Simulation summary

SbNiF6 [No. 148]; SCAN; mean density of states in a window of roughly ±0.2 eV centred on EF: 0.185 states/eV per atom; degree of spin polarisation around EF: -81.73 %; maximum local spin moment: 1.690 μ_B
BaMgCo5P2 [No. 123]; PBEsol; degree of spin polarisation around EF: -52.94 %; maximum local spin moment: 1.448 μ_B
Cs2CrClBr5 [No. 107], ferromagnetic (101) planes stacked antiferromagnetically; AM05 (remark: doubtful: it includes the strain energy of another functional's geometry); ΔE vs. ferromagnetic start: 11.59 meV per Cr atom
brannerite-type zinc metavanadate; GW (G0W0 from PBEsol); theoretical minimum direct energy gap: 3.922 eV; vs lab value: smallest direct gap = 2.6 eV (powder, diffuse reflectance)